Computed values

formula	space group	system	method	remark	result	experimental value
anti-Ruddlesden–Popper Ca$_{4}$Bi$_{2}$O	-	uniaxial strain ε = +1% along [100]	PBEsol	-	m$_{h}$* (harmonic average over directions) 0.175 mₑ; energy relative to the unstrained structure 0.621 meV atom⁻¹; uniaxial stress σ (positive in tension) 0.863 GPa	-
ytterbium indium nitride Yb$_{3}$InN$_{2}$	P6$_{3}$/mmc	-	PBEsol	-	E$_{f}$ -0.93 eV atom⁻¹	-
SnGe$_{3}$Si$_{6}$	Imm2	-	PBEsol	without LO-TO splitting	top zone-centre optical mode 472 cm-1	-
barium hafnium selenide Ba$_{2}$HfSe$_{4}$	P2$_{1}$/m	-	r2SCAN	-	V/N 33.8 A^3/atom	-
cadmium zinc oxide CdZn$_{5}$O$_{6}$	P3m1	-	BLYP	-	V/N 13.6 A^3/atom	-
BeZn$_{2}$Se$_{2}$Te	P3m1	biaxially strained by +1.5% in the (10$\bar{1}$0) plane	LDA	-	theoretical band gap 0.31 eV	-
cadmium magnesium oxide CdMgO$_{2}$	I$\bar{4}$2d	-	SCAN	-	theoretical band gap 1.60 eV	-
Ti$_{2}$SSe$_{3}$	-	freestanding sheet, in the unit cell of Sn$_{2}$SSe$_{3}$	r2SCAN	-	⟨d$_{NN}$⟩ 2.498 Å; geometric thickness (center to center of the outermost atoms) 2.840 Å; Ti-site bond length averaged over the 6 nearest neighbours 2.590 Å	-
UFeS3	Cmcm	-	EV93	-	total magnetic moment per atom 0.40 μB per atom	-
WMoAs2Br2	P3m1	+2% biaxial strain in the (0001) plane	vdW-DF	-	m$_{h}$* (harmonic average over directions) 3.579 mₑ	-
AuCuBi2O2S2	P-4m2	on the lattice of AgCuBi2O2S2	rev-vdW-DF2	doubtful: the gap is so narrow that the bands may be inverted	m$_{h}$* (harmonic average over directions) 0.439 mₑ	-
AlB4N5	I-4m2	-	HSE06	-	V/N 6.6 A^3/atom	-
intermetallic CoAu$_{2}$In$_{2}$	P$\bar{3}$m1	-	r2SCAN	-	E$_{f}$ -0.01 eV atom⁻¹	-
brookite TiO2	Pbca	-	PBEsol	-	theoretical min. direct gap 2.334 eV	band gap 3.2 eV (brookite)
In$_{4}$P$_{2}$AsSb	Pmm2	-	HSE06	-	theoretical band gap 0.30 eV	-
Sn$_{2}$Hg$_{2}$Se$_{3}$Te	R3m	-	OFR2	-	theoretical band gap 0.00 eV	-
SnSTe	P3m1	-	HSE06	doubtful: it includes the strain energy of another functional's geometry	total-energy difference E − E_P2/m 50.91 meV atom⁻¹	-
barium gallium tantalum oxide Ba$_{4}$GaTaO$_{8}$	Cmmm	-	MS0	doubtful	m$_{h}$* (harmonic average over directions) 1.475 mₑ	-
Fe2Co3Ge	P-3m1	-	SevenNet-l3i5 (machine-learned potential)	without LO-TO splitting	top zone-centre optical mode 234 cm-1	-
barium calcium hafnium selenide Ba$_{3}$CaHf$_{2}$Se$_{8}$	P$\bar{3}$m1	-	GW (G₀W₀@HSE06)	-	theoretical min. direct gap 3.276 eV	-
B2 iron rhodium	Pm$\bar{3}$m	-	LDA	-	elastic tensor component C$_{12}$ 191.0 GPa; elastic tensor component C$_{44}$ 121.0 GPa; highest spin magnetic moment among all atomic sites 2.933 Bohr magnetons; Voigt-Reuss-Hill Poisson ratio ν$_{VRH}$ 0.340; polycrystalline longitudinal sound velocity 5.555 km s⁻¹; transverse elastic wave velocity in the polycrystal 2.733 km s⁻¹	ordered moment 3 μB (CsCl structure, for Fe, neutron scattering)
PbSi$_{6}$C$_{3}$Ge$_{4}$	R3m	-	HSE06	-	density of states N(E) averaged over approximately E$_{F}$ ± 0.4 eV 0.050 states/eV per atom	-
intermetallic CrMn$_{2}$Pd	Fm$\bar{3}$m	-	vdW-DF-C09	doubtful	density of states N(E) averaged over approximately E$_{F}$ ± 0.2 eV 1.158 states/eV per atom; mean carrier speed at the Fermi energy 2.595 10⁵ m/s; spin polarization near the Fermi level -10.91 %; highest spin magnetic moment among all atomic sites 3.232 Bohr magnetons	-
intermetallic CoAgAl$_{5}$	R3m	-	PET-OMat-S (machine-learned potential)	-	bulk modulus B$_{0}$ 96 GPa	-
thallium arsenic selenide (Tl$_{3}$AsSe$_{3}$)	R3m	uniaxial strain ε = +2.25% along [1$\bar{1}$00]	PBEsol	-	energy relative to the unstrained structure -0.224 meV atom⁻¹; uniaxial stress σ (positive in tension) 0.042 GPa	-
HgIn$_{4}$Sb$_{4}$Se	R3m	uniaxial strain ε = -0.8% along [11$\bar{2}$0]	PET-OMat-S (machine-learned potential)	-	energy relative to the unstrained structure 0.324 meV atom⁻¹; uniaxial stress σ (positive in tension) -0.356 GPa	-
intermetallic NbCo$_{3}$NiAg	Cm	ordered Cm structure with 33% unlike-atom pairs	MACE-MPA-0 (machine-learned potential)	-	energy relative to the R3m ordering -1.938 meV atom⁻¹	-
sodium tetrathiotantalate (Na$_{3}$TaS$_{4}$)	I$\bar{4}$2m	-	r2SCAN	-	theoretical min. direct gap 3.388 eV	-
scandium indium tin carbide Sc$_{4}$InSnC$_{2}$	P$\bar{6}$m2	in the unit cell of Ti$_{4}$InSnC$_{2}$	r2SCAN	-	bulk modulus B$_{0}$ 209 GPa	-
calcium lanthanum bismuth oxide Ca$_{2}$LaBiO$_{6}$	C2/m	-	GW (G₀W₀@r²SCAN)	-	theoretical min. direct gap 3.561 eV	-
lead cadmium tin selenide PbCdSn$_{2}$Se$_{4}$	Cmme	-	r2SCAN	doubtful: it includes the strain energy of another functional's geometry	energy relative to the I4/mmm ordering 8.137 meV atom⁻¹	-
HfNb6C2N5	Imm2	-	r²SCAN+D3(BJ)	-	density of states N(E) averaged over approximately E$_{F}$ ± 0.4 eV 0.398 states/eV per atom	-